Simulation summary

Formula & Space group & Case & Method & Remark & Result & lab value \\
\hline
In$_{2}$PtAg & P4/mmm & - & LAK & - & electronic density of states near the Fermi level (within about 0.2 eV) 0.296 states/eV per atom & - \\
Ge$_{3}$S$_{3}$Se$_{2}$Te & P3m1 & - & DFT (r2SCAN) & - & electronic density of states near the Fermi level (within about 0.2 eV) 0.291 states/eV per atom & - \\
BaCuZn$_{2}$Ga & Imm2 & - & DFT-PBEsol & - & lowest optical-branch frequency at the BZ center (negative for an imaginary mode) 26.58 cm⁻¹ & - \\
Sr2CuZnO4 & P4/mmm & - & DFT-PBEsol & - & atomic volume 15.6 Å3/atom & - \\
Mg2CdZnS4 & Cm & - & HISS & - & calculated energy band gap 3.92 eV & - \\
orthorhombic tin monosulfide & Pnma & (001) in-plane biaxial strain of -1.5% & DFT (r2SCAN) & - & atomic volume 25.3 Å3/atom & unstrained SnS (Pnma): volume 24.31 Å³/atom (diffraction) \\
CsAgAu$_{2}$Se$_{2}$ & C2/m & - & hybrid DFT (HSE06) & - & calculated direct band gap 2.704 eV & - \\
V$_{2}$B$_{3}$ & Cmcm & (001) in-plane biaxial strain of -1% & hybrid DFT (HSE06) & - & atomic volume 8.0 Å3/atom & unstrained V2B3 (Cmcm): volume 8.41 Å³/atom (diffraction) \\
Cu3Sn & P63/mmc & +3% biaxial strain in the (11-20) plane, other dimensions held & DFT (r2SCAN) & without LO-TO splitting & highest-frequency Γ mode without LO–TO splitting 187 cm⁻¹ & - \\
CoGaSn & F$\bar{4}$3m & - & DFT (r2SCAN) & - & density 8.095 g/cm3; mean nearest-neighbour distance 2.545 Å; lattice parameter a 5.877 Å; ⟨d$_{NN}$⟩ (Co site, 8-fold coordination) 2.545 Å & - \\
Mn$_{2}$Co$_{3}$RuSn$_{2}$ & Fmmm & - & MACE-MPA-0 (machine-learned potential) & - & ΔH$_{f}$ -0.02 eV per atom & - \\
W$_{4}$Se$_{3}$S$_{3}$Te$_{2}$ & P1 & - & DFT (LDA) & - & direction-averaged hole mass m$_{h}$ (harmonic mean) 0.921 mₑ & - \\
Sr$_{2}$Bi$_{2}$O$_{7}$ & Imma & uniaxially strained by -0.8% along [001] & CHGNet 0.3.0 (machine-learned potential) & - & elastic strain energy 0.389 meV atom⁻¹; applied uniaxial stress (σ > 0 for tension) -0.988 GPa & - \\
In$_{2}$Al$_{3}$As$_{4}$Bi & R3m & - & DFT-PBEsol & without LO-TO splitting & highest-frequency Γ mode without LO–TO splitting 352 cm⁻¹ & - \\
V$_{2}$NbCN$_{2}$ & Imm2 & - & DFT-PBEsol & - & θ$_{D}$ from the mean sound velocity 752.3 K & - \\
lithium hafnium chloride & R$\bar{3}$ & uniaxially strained by -2% along [11$\bar{2}$0] & rVV10 & - & lowest optical-branch frequency at the BZ center (negative for an imaginary mode) 83.04 cm⁻¹ & - \\
Pt8PdAu3 & C2/m & - & optB88-vdW & - & electronic density of states near the Fermi level (within about 0.4 eV) 1.209 states/eV per atom & - \\
MgWF$_{6}$ & Fm$\bar{3}$m & - & MS-PBEl & - & atomic volume 15.7 Å3/atom & - \\
MgMnO$_{2}$ & P4/mmm & - & r2SCAN+rVV10 & not the ground state & calculated energy band gap 0.23 eV & - \\
Hg$_{2}$Zn$_{3}$STe$_{4}$ & R3m & - & PET-OMAD-S+D3(BJ) (machine-learned potential) & - & G$_{H}$ 15.06 GPa; Young's modulus (Voigt–Reuss–Hill average) 41.21 GPa; elastic stiffness constant C$_{11}$ 74.02 GPa; elastic stiffness constant C$_{12}$ 36.64 GPa; elastic stiffness constant C$_{13}$ 38.31 GPa; elastic stiffness constant C$_{33}$ 99.57 GPa & - \\
MgY$_{2}$SiO$_{6}$ & R$\bar{3}$ & - & DFT-PBEsol & - & elastic stiffness constant C$_{44}$ 56.77 GPa; Poisson's ratio (Hill) 0.314; polycrystalline longitudinal sound velocity 7.163 km s⁻¹; polycrystalline transverse sound velocity 3.731 km s⁻¹; θ$_{D}$ from the mean sound velocity 572.9 K & - \\
C38-type manganese aluminum germanide & - & at 15 gigapascals & DFT (LDA) & - & electronic density of states near the Fermi level (within about 0.2 eV) 0.600 states/eV per atom; spin polarization near E$_{F}$ -38.87 %; maximum local spin moment 1.788 Bohr magnetons & MnAlGe (Cu2Sb type, P4/nmm) at ambient pressure: ordered moment 1.7 μB (for Mn, M(I) site) \\
Li2Ga2STe3 & C2 & - & DFT-PBEsol & - & bulk modulus K 33 GPa & - \\
Sn4AsI5 & C2/m & - & hybrid DFT (HSE06) & - & lowest optical-branch frequency at the BZ center (negative for an imaginary mode) -44.24 cm⁻¹ & - \\
BaRh$_{2}$Ga$_{3}$ & P6/mmm & - & hybrid DFT (HSE06) & - & ΔH$_{f}$ -0.65 eV per atom & - \\
Cu3BiS4 & I-42m & - & DFT (r2SCAN) & - & electronic density of states near the Fermi level (within about 0.2 eV) 0.611 states/eV per atom & - \\
InCuOS & R$\bar{3}$m & - & DFT-PBEsol & - & bulk modulus K 113 GPa & - \\
Zr$_{2}$OS & P6$_{3}$/mmc & - & MACE-MPA-0 (machine-learned potential) & - & bulk modulus K 181 GPa & - \\
CdZnSi2Sb4 & I-4 & - & SCAN+rVV10 & - & ΔH$_{f}$ 0.08 eV per atom & - \\
BeHgZnS$_{3}$ & Imm2 & - & DFT (r2SCAN) & without LO-TO splitting & highest-frequency Γ mode without LO–TO splitting 540 cm⁻¹ & - \\
AgScGeS$_{4}$ & I$\bar{4}$ & - & mBJ & - & calculated direct band gap 2.131 eV & - \\
Fr$_{2}$PIBr$_{4}$ & I4mm & - & DFT-PBEsol & - & calculated energy band gap 2.13 eV & - \\